Calculated properties

| compound | symmetry | system | method | remark | result | experimental value |
|---|---|---|---|---|---|---|
| Ga3In2As5 | Cm, #8 | neutral Cu at an interstitial site, 30-atom host supercell, chemical potentials taken from the elemental phases | revPBE | doubtful: it includes the strain energy of another functional's geometry | formation energy 1.34 eV | - |
| FeCoPd | I4mm | (100) surface, 4.3 Å film | PBEsol | - | magnetic moment 1.75 μB/atom | - |
| Al4NiCoFe2 | P4/mmm, #123 | - | PBE | - | theoretical band gap 0.00 eV | - |
| Ga2Al2Se3S3 | Cm | - | PBEsol | - | formation energy -0.73 eV/atom | - |
| Sn4GeSeTe4 | Cm, #8 | - | HSE06@PBE | - | theoretical gap between filled and empty levels 0.176 eV | - |
| ZnMg3Ag2 | P63/mmc, #194 | - | PET-OMAD-S (machine-learned potential) | doubtful: the cell and its end members may not have kept one structure | energy of mixing from AgZn2 and AgMg2 in the P63/mmc structure -53.64 meV/atom | - |
| Pd | - | substitutional Ag impurity, sublattice concentration 1/27 | r2SCAN | - | lattice constant a 3.918 Å; mean distance from the doped site to its 12 nearest neighbours 2.776 Å; change in volume per atom 0.503 % | - |
| Y2CaSe4 | P2/m, #10 | - | PBEsol | - | density 4.620 g/cm³; mean distance to the nearest neighbour 2.834 Å; lattice constant a 6.955 Å; lattice constant b 4.079 Å; lattice constant c 7.108 Å; β of the conventional cell 108.0 ° | Y2CaSe4 (Yb3Se4 type): density = 4.47 g/cm³ (X-ray) |
| In2O3 | C2/m, #12 | - | PBE0+D3(BJ) | - | theoretical smallest direct gap 2.954 eV | In2O3 (cubic, Ia-3): band gap = 2.8 eV (direct) |
| Ge2STe | Cm | (010) surface, 8.0 Å film | LDA | - | theoretical smallest direct gap 0.777 eV | - |
| Ge3Si(11-20) surface | P3m1, #156 | 11.9 Å slab, dangling bonds saturated with H | PBE | - | electron affinity 3.48 eV | - |
| AlGaIn4As6 | P1, #1 | - | LDA | - | lattice constant a 4.164 Å; lattice constant b 7.210 Å; lattice constant c 11.01 Å | - |
| Si4GeC3 | P-43m, #215 | N substituting for C, N doping level: 16.7% | r2SCAN | - | lattice constant a 4.641 Å; mean distance from the doped site to its 4 nearest neighbours 1.979 Å; change in volume per atom -1.197 % | - |
| Al5N3As2 | I-4m2, #119 | - | PBE | doubtful | density of states within about 0.2 eV of the Fermi level 0.047 states/eV per atom | - |
| NbTaAsP(0 1 0) surface | Imm2, #44 | t_film = 8.5 Å | PBEsol | - | density of states within about 0.2 eV of the Fermi level 0.713 states/eV per atom | - |
| PtSnSSe3 | P3m1, #156 | - | PBE+D3(BJ) | - | density of states within about 0.4 eV of the Fermi level 0.190 states/eV per atom | - |
| BSbO4 | I-4, #82 | neutral Sb vacancy, supercell of 24 atoms | r2SCAN+D4 | - | net spin moment of the cell 5 μB; largest spin moment on one atom 1.017 μB | - |
| MoSeTe | Pm | Sb substituting for Te (site 3 of 4), 25% Sb | r2SCAN+D3(BJ) | - | density of states within about 0.4 eV of the Fermi level 0.406 states/eV per atom | - |
| wurtzite CuI | P63mc | (10-10) surface, 3.7 Å film | PBE+D3 | - | surface energy 0.31 J/m2 | - |
| ZrHfO4(0 1 0) surface | P21/m, #11 | t_film = 7.2 Å | PBE | - | surface energy 0.92 J/m2 | - |
| TiHfSi2 | P21/m, #11 | neutral Ti vacancy, 32-atom host supercell, chemical potentials taken from the elemental phases | r2SCAN | doubtful: it includes the strain energy of another functional's geometry | formation energy 3.44 eV | - |
| TiZrO4(1 0 0) surface | C2/m, #12 | t_film = 10.3 Å | PBEsol | - | theoretical band gap 1.90 eV | bulk TiZrO4 (alloy, Pbcn): band gap = 3.65 eV (diffuse reflectance at room temperature) |
| Bi2Sb2Se3Te3 | Cm, #8 | neutral Te-on-Bi antisite (next to 3 Se and 3 Te), 30-atom host supercell, chemical potentials taken from the elemental phases | rev-vdW-DF2 | doubtful: it includes the strain energy of another functional's geometry | formation energy 1.19 eV | - |
| NiHf | - | thin (001)-oriented layer, approximately 8 Å thick, with Ti on the outermost Hf sites | LDA | - | theoretical band gap 0.00 eV | - |
| Mg5Li | P-62m, #189 | - | PBE | doubtful | Drude plasma energy (along c) 6.534 eV; resistivity times mean free path, ρλ (along c) 11.04 10⁻¹⁶ Ω m² | - |
| HfTe2 | P-3m1, #164 | - | LDA | doubtful: it includes the strain energy of another functional's geometry | formation energy -0.82 eV/atom | - |
| Hf2CO | R-3m | (10-10) surface, 4.7 Å film | SevenNet-0 (machine-learned potential) | - | surface energy 1.82 J/m2 | - |
| K6Cl5Br(1 1 0) surface | P2/m, #10 | t_film = 11.8 Å | HSE06 | - | theoretical band gap 4.50 eV | - |
| β-Si3N4 | P63/m | (0001) surface, 4.4 Å film | PBEsol | doubtful: it includes the strain energy of another functional's geometry | surface energy 3.04 J/m2 | Si3N4 (phase not stated): mean surface energy = 1.8 J/m² (powder, clean, not oxidised) |
| CuNiCo(1 1 0) surface | I4mm, #107 | t_film = 7.0 Å | PBE | doubtful: it includes the strain energy of another functional's geometry | surface energy 2.34 J/m2 | - |
| HfSSe | P3m1, #156 | Bi substituting for S, (0001)-oriented, in-plane biaxial strain of +1.5%, 1 of 9 sites doped | LDA | - | substitution energy 3.22 eV | - |
| Ga2InPAs2 | I-4m2, #119 | - | PET-OMat-S (machine-learned potential) | - | bulk modulus 60 GPa | - |